DFT results

Formula  Space group  System  Functional  Remark  Result  experiment
orthorhombic MgMnF4  Cmmm  +3% strain applied along the [010] axis  LAK  -  maximum local spin moment 4.633 μ_B  -
MgNiO2  R-3m  -  GGA-PBEsol  -  maximum local spin moment 1.542 μ_B  -
orthorhombic PbMnCl6  Pmma  -  r²SCAN  -  maximum local spin moment 3.862 μ_B  -
La2Ni3Ge5  Ibam  -  GGA-PBE  -  maximum local spin moment 0.000 μ_B  -
trigonal ordered Rb1.5Na0.5NiF4  P-3m1  -  r²SCAN  -  maximum local spin moment 1.740 μ_B  -
perovskite rubidium manganese fluoride  Pm-3m  -  LDA+U  -  maximum local spin moment 4.632 μ_B  -
rhombohedral Mg2Mn9GaO16  R3m  -  PBE+U  -  maximum local spin moment 4.560 μ_B  -
rhombohedral Bi2RuFeO6  R3  -  HSE06  doubtful  maximum local spin moment 4.139 μ_B  -
tetragonal Rb2K4Co2O5  P42/mnm  -  PBE+U  -  maximum local spin moment 2.510 μ_B  -
tetragonal ordered Sr0.5Ca0.5FeO3  P4/mmm  -  GGA-PBEsol  -  maximum local spin moment 2.831 μ_B  -
tetragonal Mg3MnTe4  P-4m2  biaxially strained by +2.25% in the (001) plane  GGA-PBE  -  maximum local spin moment 4.185 μ_B; strain energy Es 3.528 meV per atom; mean in-plane stress σ∥ (positive = tensile) 0.744 GPa  -
NaVPO5  C2/c  spins ferromagnetic  r2SCAN+rVV10  -  maximum local spin moment 1.024 μ_B  -
monoclinic Na2CuVF6  P21/c  -  r²SCAN  -  maximum local spin moment 1.870 μ_B  -
tetragonal PbVO3  P4mm  biaxially strained by +2.25% in the (001) plane  HSE06  -  maximum local spin moment 1.003 μ_B  -
KSrVO4  P212121  -  r²SCAN  -  maximum local spin moment 0.000 μ_B  -
rhombohedral K4NiAu6Ge2  R-3m  -  GGA-PBE  -  maximum local spin moment 0.000 μ_B  -
FeSO3F  P21/c  -  PBE+U  -  maximum local spin moment 4.340 μ_B  -
rhombohedral MnO (manganese(II) oxide)  R-3m  -  PBE+U  -  maximum local spin moment 4.227 μ_B  ordered moment 4.7 μB (NaCl type, rhombohedrally distorted, for Mn)
AlVTe4  -  sheet  HSE06  -  maximum local spin moment 1.643 μ_B  -
HgMnTe2  P-4m2  +1.5% biaxial strain in the (001) plane  LDA  -  maximum local spin moment 3.931 μ_B; strain energy Es 1.650 meV per atom; mean in-plane stress σ∥ (positive = tensile) 0.595 GPa  -
tetragonal BaMnSb2  I4/mmm  -  HSE06  -  maximum local spin moment 4.339 μ_B  ordered moment 3.95 μB (for Mn, at 4 K, by neutron diffraction, on a single crystal)
tetragonal CuHgCl4  P-4m2  -  PBEsol+D3(BJ)  -  maximum local spin moment 0.475 μ_B  -
orthorhombic LaMnSi2O7  Cmme  -  r²SCAN  -  maximum local spin moment 3.740 μ_B  -
alpha-iron(II) sulfate  Cmcm  +2.4% strain applied along the [100] axis  HSE03  -  maximum local spin moment 3.722 μ_B  unstrained FeSO4 (CrVO4 type, Cmcm): ordered moment 4.1 μB (for Fe)
monoclinic CsTiV2O7  P2/c  -  r²SCAN  -  maximum local spin moment 0.530 μ_B  -
Sr2NiMoO6  I4/m  -  GGA-PBEsol  -  maximum local spin moment 1.543 μ_B  ordered moment 1.88 μB (for Ni, 20 K, neutron powder diffraction)
monoclinic CrVS4  P2/m  biaxially strained by -3% in the (001) plane  PBE+D3(BJ)  -  maximum local spin moment 1.517 μ_B; mean in-plane stress σ∥ (positive = tensile) -4.966 GPa  -
MnPtCo6  P4/mmm  +2.25% shear strain between [001] and [100]  GGA-PBEsol  not the ground state  maximum local spin moment 2.354 μ_B; σ_shear 3.204 GPa  -
rhombohedral MnVO3  R-3  at 6 gigapascals  GGA-PBEsol  -  maximum local spin moment 3.816 μ_B  -
monoclinic Li7Fe4VO12  C2  -  PBE+U  -  maximum local spin moment 4.250 μ_B  -
ferric vanadate-II  -  -  r²SCAN  -  maximum local spin moment 4.131 μ_B  FeVO4 (P-1): ordered moment 4.51 μB (for Fe, the largest of three sites, along the ellipse's major axis, at 2 K, by neutron diffraction)
rhombohedral Li3Ni3VO8  R-3m  -  PBE+U  -  maximum local spin moment 1.570 μ_B  -